Crystal, Theory, a-axis length [Å], Lattice constant b [Å], c [Å], measured
MnP-type platinum monogermanide, rVV10, 5.918, 3.794, 6.253, "a = 5.732, b = 3.701, c = 6.088 Å (diffraction, on the paper's own axes)"